Computed values

| crystal | space group | method | result | measured |
|---|---|---|---|---|
| SrFe2SnO6 | P4/mmm | MACE-MPA-0 (machine-learned potential) | incompressibility 164 GPa | - |
| L12 NbZn3 | - | LAK | volume per atom 16 A^3/atom | volume = 15.22 Å³/atom (diffraction) |
| B4NP3 | R3m | PET-MAD-S 1.6 (machine-learned potential) | wavenumber of the lowest-lying optical phonon at the Brillouin zone centre (negative if imaginary) 181.7 cm-1 | - |
| LiSbHf2O6 | I-42m | DFT (PBEsol) | ρ_calc 7.662 g/cc; mean distance to the closest neighbouring atom 2.131 Å; lattice parameter a 5.561 Å; c 8.154 Å; average of the 8 shortest interatomic distances from the Li site 2.678 Å | - |